First-principles data

At the PBE level, an ordered Zr0.5Ti0.5N(001) slab (Pmmn, #59) (t_film = 12.4 Å) shows an electron work function of 2.32 eV.
According to LDA, the (001) surface of PdNi (C2/m) (4.3 Å film) has an electron work function of 5.40 eV.
According to PBE, the (0001) surface of hcp Ag (P63/mmc) (7.1 Å film) has an electron work function of 4.50 eV. Experiment gives Ag (phase not stated) a work function of 4.64 eV (one particular crystal face).
At the LDA level, a Ti4NbN5(001) slab (Immm, #71) (t_film = 7.5 Å) shows an electron work function of 3.12 eV.
According to PBEsol, a Nb2CSb MAX phase(11-20) slab (t_film = 6.6 Å) has an electron work function of 4.07 eV.
According to r2SCAN, a TiTaSi2(010) slab (P-6m2, #187) (t_film = 8.7 Å) has an electron work function of 3.53 eV.
At the PBEsol level, the (110) face of SnSb (tin antimonide) (P4/mmm, #123) (t_film = 8.7 Å) shows an electron work function of 3.93 eV.
According to PBE, a fcc copper(110) slab (t_film = 7.6 Å) has an electron work function of 4.45 eV. Measurements on it find a work function of 4.5 eV (single crystal, (110) face, angle-resolved photoemission).
According to optB88-vdW, a PtSeTe(11-20) slab (P3m1, #156) (t_film = 7.8 Å) has an electron work function of 5.10 eV.
According to r2SCAN, an ε-FeSi-type nickel monosilicide(001) slab (t_film = 9.0 Å) has an electron work function of 4.81 eV. Experiment gives NiSi (Pnma) a work function of 4.82 eV.
At the PBE level, a B20 iron monosilicide(001) slab (t_film = 6.6 Å) (remark: doubtful) shows an electron work function of 4.66 eV.
According to PBE, a CrFeCoSi(110) slab (F-43m, #216) (t_film = 4.0 Å) has an electron work function of 4.60 eV.
According to LDA, a face-centered cubic zirconium(001) slab (t_film = 11.3 Å) has an electron work function of 4.07 eV. Experimentally, Zr (P63/mmc) has a work function of 4.05 eV (photoelectric measurement).
According to PBEsol, a CrTiHfN3(110) slab (I4mm, #107) (t_film = 8.6 Å) has an electron work function of 3.07 eV.
At the PBEsol level, a TaW(100) slab (Cmmm, #65) (t_film = 11.2 Å) shows an electron work function of 4.11 eV.
At the LDA level, a 2D sheet of ZrSnS2Se2 (P2/m, #10) (2-layer slab) shows an electron work function of 6.32 eV.